Formula & Space group & System & lab value & Functional & Remark & Formation energy per atom [eV per atom] \\
\hline
Al$_{10}$Ru$_{5}$Mn & I4mm & - & - & DFT (r2SCAN) & doubtful: it includes the strain energy of another functional's geometry & -0.67 \\
TaSe4 & P4/mcc & - & - & DFT (r2SCAN) & - & -0.55 \\
CdPb$_{2}$S$_{3}$ & Immm & - & - & SevenNet-l3i5 (machine-learned potential) & - & -0.53 \\
ordered In$_{0.8}$Ga$_{0.2}$P & I$\bar{4}$ & - & - & r2SCAN+D3(BJ)-ATM & doubtful: it includes the strain energy of another functional's geometry & -0.39 \\
PdRb$_{2}$P$_{2}$ & Cmcm & - & - & r2SCAN+SOC & doubtful: it includes the strain energy of another functional's geometry & -0.63 \\
ordered SiS$_{0.5}$Se$_{1.5}$ & Cm & - & - & DFT (LDA) & doubtful: it includes the strain energy of another functional's geometry & -0.44 \\
ScY$_{7}$O$_{12}$ & Pm & - & - & DFT (PBEsol) & - & -3.53 \\
Mg2Sc6O & Fm-3m & - & - & DFT (PBEsol) & - & -0.69 \\
ordered CoSe$_{1.25}$S$_{0.75}$ & R3 & - & - & SevenNet-0 (machine-learned potential) & - & -0.29 \\
SnAt$_{2}$ & P6$_{3}$mc & - & - & DFT (PBEsol) & doubtful: it includes the strain energy of another functional's geometry & -0.56 \\
ordered Cd$_{0.8}$Zn$_{0.2}$Te & I$\bar{4}$ & - & - & PET-OMAD-S (machine-learned potential) & - & -0.38 \\
Al$_{3}$CuZr$_{3}$Si$_{2}$ & P$\bar{6}$2m & - & - & DFT (LDA) & doubtful: it includes the strain energy of another functional's geometry & -0.68 \\
GaAlCa$_{2}$As$_{2}$O$_{2}$ & Cm & - & - & MACE-MPA-0+D3(BJ) (machine-learned potential) & - & -1.84 \\
ordered Sr$_{0.5}$Ca$_{1.5}$Zn & P4/mmm & - & - & DFT (r2SCAN) & - & -0.14 \\
AlCaSi & I4$_{1}$md & - & - & DFT (LDA) & doubtful: it includes the strain energy of another functional's geometry & -0.44 \\
Al$_{5}$Ni$_{4}$Ta & P4/mmm & - & - & r2SCAN+rVV10 & doubtful: it includes the strain energy of another functional's geometry & -0.60 \\
TaZr$_{4}$S$_{10}$ & C2/m & 2D slab, 1-layer & - & PET-MAD-S 1.6 (machine-learned potential) & doubtful: it includes the strain energy of another functional's geometry & -1.68 \\
Ru$_{2}$MgGe$_{2}$ & I4/mmm & - & - & r2SCAN+SOC & doubtful: it includes the strain energy of another functional's geometry & -0.25 \\
Cu$_{2}$Ag & P3$_{1}$12 & - & - & DFT (PBEsol) & - & 0.10 \\
Li$_{2}$Na$_{2}$K$_{3}$RbTe$_{4}$ & Fmm2 & - & - & hybrid DFT (HSE06) & - & -1.14 \\
AlGa$_{3}$PSb$_{3}$ & P3m1 & - & - & hybrid DFT (HSE06) & - & -0.29 \\
Bi$_{5}$SnIn$_{2}$Ni$_{4}$ & P$\bar{4}$2m & - & - & hybrid DFT (HSE06) & - & -0.03 \\
Ag2CuIn4 & C2/m & - & - & hybrid DFT (HSE06) & doubtful: it includes the strain energy of another functional's geometry & -0.03 \\
GaIn$_{7}$Se$_{5}$S$_{3}$ & P3m1 & - & - & DFT (PBEsol) & doubtful: it includes the strain energy of another functional's geometry & -0.49 \\
HfSi$_{2}$C$_{3}$ & Imm2 & - & - & DFT (PBEsol) & - & -0.08 \\
CuAu I & - & - & formation enthalpy -18 kJ/mol (at 320 K, by liquid tin solution calorimetry) & DFT (LDA) & doubtful: it includes the strain energy of another functional's geometry & -0.04 \\
IrLaSbO$_{6}$ & P312 & - & - & hybrid DFT (HSE06) & doubtful: it includes the strain energy of another functional's geometry & -1.84 \\
AgYSe$_{2}$ & P2$_{1}$2$_{1}$2$_{1}$ & - & - & DFT (r2SCAN) & - & -1.43 \\
FeCo3Pd2 & P3m1 & - & - & DFT (LDA) & doubtful: it includes the strain energy of another functional's geometry & 0.12 \\
Ni$_{6}$MgAs$_{2}$P$_{2}$ & Amm2 & - & - & DFT (LDA) & doubtful: it includes the strain energy of another functional's geometry & -0.47 \\
Rh$_{5}$SiGe$_{2}$ & Pmc2$_{1}$ & - & - & hybrid DFT (HSE06) & - & -0.76 \\
AlPt$_{6}$Ba$_{2}$P & R$\bar{3}$m & - & - & hybrid DFT (HSE06) & doubtful: it includes the strain energy of another functional's geometry & -0.96 \\